Simulation summary

formula & space group & system & theory & result & expt. \\
\hline
Ge3SeTe2 & P3m1 & - & LDA & Hill shear modulus 33.95 GPa; Young's modulus (Voigt–Reuss–Hill average) 82.56 GPa; elastic stiffness coefficient c11 115.1 GPa; elastic stiffness coefficient c12 24.70 GPa; elastic stiffness coefficient c13 28.84 GPa & - \\
delafossite AgInO2 & - & -3% strain applied along the [11-20] axis & r2SCAN & V/N 14.5 Å^3/atom & unstrained AgInO2 (R-3m): volume = 14.63 Å³/atom (diffraction) \\